Computed values

[PET-OMat-S (machine-learned potential)] MgCd4SeTe4 (space group Imm2): volume per atom = 34 Å3/atom
[HISS] Y₃Co₂Pd (space group P4/mmm): volume per atom = 21 Å3/atom
[DFT (PBEsol)] chalcopyrite CuInS2 (space group I-42d): volume per atom = 21 Å3/atom [observed: volume 21.20 Å³/atom (diffraction)]
[rVV10] ordered In₀.₅Ga₀.₅SbSeTe₂ (space group Pm): volume per atom = 30 Å3/atom